First-principles data

GGA-PBEsol run on LaZrGe [P4/nmm] finished: volume per atom = 24.5 A^3/atom
PBEsol+U run on HfGd3O [P-4m2] finished: density of states within about 0.4 eV of the Fermi energy = 0.901 states/eV per atom, largest local magnetic moment (spin contribution) = 6.984 Bohr magnetons
GGA-PBEsol run on BiRa4P3H4 [R3m] finished: lowest Γ-point phonon frequency excluding acoustic modes (imaginary reported as negative) = 29.48 cm^-1
r2SCAN+D3(BJ) run on tellurantimony (Sb2Te3), applied [11-20]–[0001] shear of +3.6% finished: elastic strain energy = 2.691 meV/atom, τ = 0.713 GPa
SevenNet-l3i5 (machine-learned potential) run on GaLi5O4 [P2/m] finished: volume per atom = 8.5 A^3/atom; vs measured: GaLi5O4 (Pbca): volume = 9.60 Å³/atom (diffraction)
r2SCAN meta-GGA run on Fe3RuSi4 [Im-3m] (remark: doubtful: the average over energy may be far from the value at the Fermi level itself, and can even change the other way) finished: density of states within about 0.4 eV of the Fermi energy = 0.317 states/eV per atom
GGA-PBEsol run on ordered BeZn1.5Cd0.5Se1.5S0.5Te [P1] finished: electron band mass = 0.14 m0
GGA-PBEsol run on InZn2Sr [F-43m], lattice parameters set to SrMg2In values finished: lowest Γ-point phonon frequency excluding acoustic modes (imaginary reported as negative) = 30.09 cm^-1
HSE06 hybrid DFT run on Cd5La [P6/mmm] finished: bulk modulus B_0 = 57 GPa
GGA-PBEsol run on BiZnSr2As [Cmc2_1] finished: lowest Γ-point phonon frequency excluding acoustic modes (imaginary reported as negative) = 40.29 cm^-1
r2SCAN+rVV10 run on AlInSe2Te [Cm], ε_biax = -0.8% in the (001) plane finished: volume per atom = 25.8 A^3/atom
DFT-LDA run on VRbCl3 [P6_3/mmc] (remark: not the ground state) finished: magnetic moment per atom = 0.45 μB/atom
GGA-PBEsol run on ordered Rb0.5Na0.5ZnSb [P-3m1] finished: electron band mass = 0.06 m0
r2SCAN meta-GGA run on chalcopyrite CuBS2, ε_biax = +1% in the (110) plane finished: a = 4.999 Å, unit cell dimension c = 9.133 Å, D_calc = 4.031 g/cm³, mean NN distance = 2.031 Å, shortest bond length from B to its first coordination sphere = 1.953 Å, largest B–ligand distance in the first coordination shell = 1.963 Å; vs measured: unstrained CuBS2 (I-42d): a = 5.044, c = 8.947 Å (powder X-ray diffraction)
GGA-PBEsol run on SnGe2Te3 [Cm] finished: volume per atom = 27.9 A^3/atom
SevenNet-0 (machine-learned potential) run on RuW2Ti3 [P4/mmm] finished: modulus of rigidity (Hill average) = 43.24 GPa, aggregate Young's modulus Y (VRH) = 121.6 GPa, elastic constant C11 = 290.2 GPa, elastic constant C12 = 191.8 GPa, elastic constant C13 = 177.3 GPa, elastic constant C33 = 276.0 GPa